{"formula": "Ge2ZrSnO6", "sg": "P4/mmm", "xc": "LAK", "calculated band gap [eV]": 1.70}
{"formula": "rhombohedral Cd6S5Se", "sg": "R3m, No. 160", "xc": "r²SCAN", "mean electron effective mass [m_e]": 0.14}
{"formula": "orthorhombic CrPd3Rh5", "sg": "Imm2, No. 44", "xc": "PBEsol", "volume [Å³/atom]": 13.6}
{"formula": "tetragonal Y3Co2Zn", "sg": "P4/mmm, No. 123", "xc": "WC", "remark": "doubtful: it includes the strain energy of another functional's geometry", "formation energy [eV/atom]": -0.18}
{"formula": "orthorhombic LaIrSn2", "sg": "Cmcm, No. 63", "xc": "TM", "remark": "doubtful: it includes the strain energy of another functional's geometry", "formation energy [eV/atom]": -0.76}
{"formula": "CO2-III", "sg": "Cmce", "case": "at 4 GPa", "lab value": "CO2 (Pa-3) at ambient pressure: volume = 14.82 Å³/atom (150 K, diffraction)", "xc": "rVV10", "volume [Å³/atom]": 11.5}
{"formula": "tetragonal Hf3Mn3Ru4Ir2", "sg": "P4/mmm, No. 123", "xc": "HSEsol", "density of states within about 0.4 eV of the Fermi level [states/eV per atom]": 0.389, "spin polarisation near the Fermi level [%]": 53.21, "largest spin moment on one atom [μB]": 4.180}
{"formula": "orthorhombic CsMg2Cu2As3", "sg": "Pmmm, No. 47", "case": "at 1.5 GPa", "xc": "OFR2", "density of states within about 0.2 eV of the Fermi level [states/eV per atom]": 0.470}
{"formula": "tetragonal Hf5Fe4Ge", "sg": "P4/mmm, No. 123", "xc": "LDA", "density of states within about 0.2 eV of the Fermi level [states/eV per atom]": 0.521}
{"formula": "trigonal MgTlO6Br", "sg": "P312, No. 149", "case": "on the lattice of MgTlO6I", "xc": "PBEsol", "density of states within about 0.2 eV of the Fermi level [states/eV per atom]": 0.524, "shear modulus (Hill average) [GPa]": 33.40, "Young's modulus (Hill average) [GPa]": 89.04, "elastic constant C11 [GPa]": 175.7, "elastic constant C12 [GPa]": 71.18, "elastic constant C13 [GPa]": 44.81}
{"formula": "tetragonal Sc2Ti2PSb", "sg": "I4mm, No. 107", "xc": "r²SCAN", "calculated band gap [eV]": 0.00}
{"formula": "GaPbIO6", "sg": "P312", "xc": "r²SCAN+rVV10", "volume [Å³/atom]": 13.6}
{"formula": "tetragonal Ge2SiN4", "sg": "I-42d, No. 122", "case": "+1% uniaxial strain along [001]", "xc": "GW (G0W0@r²SCAN)", "onset of strong absorption (10 per μm) [eV]": 6.021, "reflectance at 589 nm [%]": 12.85, "refractive index at 589 nm": 2.118, "extinction coefficient at 589 nm": 0.000, "refractive index at 193 nm": 2.586, "extinction coefficient at 193 nm": 0.219}
{"formula": "hexagonal BaMoSe3", "sg": "P63/mmc, No. 194", "case": "at 3 GPa", "xc": "MS1", "calculated band gap [eV]": 0.00}
{"formula": "orthorhombic LiCuAlGaSe4", "sg": "Aem2, No. 39", "xc": "PBEsol+D3(BJ)", "remark": "doubtful: it includes the strain energy of another functional's geometry", "formation energy [eV/atom]": -0.68}
{"formula": "MnFe2PtNi2", "sg": "Pmmm", "xc": "SevenNet-l3i5 (machine-learned potential)", "remark": "doubtful: it relaxed to a cell whose proportions differ from the given one's by over 8%", "shear modulus (Hill average) [GPa]": 58.73, "Young's modulus (Hill average) [GPa]": 161.8, "Poisson's ratio (Hill average)": 0.377, "longitudinal speed of sound in a polycrystal [km/s]": 5.287, "transverse speed of sound in a polycrystal [km/s]": 2.347, "elastic Debye temperature [K]": 340.4}
{"formula": "tetragonal Cu3SiTe4", "sg": "I-42m, No. 121", "xc": "PET-OMat-S (machine-learned potential)", "elastic constant C44 [GPa]": 21.86, "Poisson's ratio (Hill average)": 0.367, "longitudinal speed of sound in a polycrystal [km/s]": 3.599, "transverse speed of sound in a polycrystal [km/s]": 1.652, "elastic Debye temperature [K]": 186.7}
{"formula": "rhombohedral BiSc3O6", "sg": "R-3, No. 148", "xc": "PBEsol", "volume [Å³/atom]": 13.6}
{"formula": "GeSiC", "sg": "I-4m2", "case": "+3% biaxial strain in the (001) plane", "xc": "SCAN", "remark": "doubtful: the gap is so narrow that the bands may be crossed or inverted", "calculated smallest direct gap [eV]": 0.186}
{"formula": "triclinic C18H4I4N4S4", "sg": "P-1, No. 2", "xc": "MS1", "hole mass (harmonic mean over directions) [m_e]": 4.274}
{"formula": "wurtzite ZnO", "sg": "P63mc", "case": "-1.2% biaxial strain in the (10-10) plane", "lab value": "unstrained ZnO (P63mc): electron mass = 0.24 mₑ", "xc": "PBEsol", "mean electron effective mass [m_e]": 0.14}
{"formula": "monoclinic PdPt2Ni4", "sg": "C2/m, No. 12", "xc": "LDA", "density of states within about 0.2 eV of the Fermi level [states/eV per atom]": 1.665, "spin polarisation near the Fermi level [%]": -57.72, "largest spin moment on one atom [μB]": 0.695}
{"formula": "Sr3In2O4Te2", "sg": "R-3m", "case": "at 6 GPa", "xc": "HSE06+D3(BJ)", "remark": "doubtful: it relaxed to a cell whose proportions differ from the given one's by over 8%", "calculated band gap [eV]": 0.00}
{"formula": "SrLi2SiTe4", "sg": "I222", "xc": "WC", "mean electron effective mass [m_e]": 0.30}
{"formula": "La3Mg4Lu", "sg": "P4/mmm", "xc": "HSEsol", "density of states within about 0.2 eV of the Fermi level [states/eV per atom]": 0.875}
{"formula": "triclinic ScSeS", "sg": "P-1, No. 2", "xc": "LDA", "bulk modulus [GPa]": 66}
{"formula": "tetragonal CoNi4", "sg": "I4/m, No. 87", "lab value": "Co0.2Ni0.8 (alloy, Fm-3m): magnetic anisotropy constant = -0.0004 MJ/m³ (293 K, K1; composition in %)", "xc": "LDA", "elastic constant C13 [GPa]": 206.6, "elastic constant C33 [GPa]": 361.4, "elastic constant C44 [GPa]": 172.0, "largest spin moment on one atom [μB]": 1.651, "magnetocrystalline anisotropy (positive for an easy axis) [meV/atom]": -0.020, "magnetocrystalline anisotropy per volume (positive for an easy axis) [MJ/m³]": -0.321}
{"formula": "BaAl2Zr2O8", "sg": "P-3", "xc": "PBEsol", "volume [Å³/atom]": 17.6}
{"formula": "tetragonal Cs2MoBr5I", "sg": "I4mm, No. 107", "case": "-2.25% biaxial strain in the (001) plane", "xc": "PBEsol", "volume [Å³/atom]": 33.8}
{"formula": "monoclinic WCo2", "sg": "C2/m, No. 12", "case": "at 3 GPa", "xc": "HSE06", "volume [Å³/atom]": 11.6}
{"formula": "tetragonal Ta8AlP3", "sg": "P422, No. 89", "xc": "SevenNet-l3i5 (machine-learned potential)", "elastic constant C44 [GPa]": 89.80, "Poisson's ratio (Hill average)": 0.353, "longitudinal speed of sound in a polycrystal [km/s]": 4.762, "transverse speed of sound in a polycrystal [km/s]": 2.271, "elastic Debye temperature [K]": 301.4}
{"formula": "fcc Ar", "lab value": "band gap = 14.2 eV (fcc)", "xc": "HSEsol", "calculated band gap [eV]": 10.15}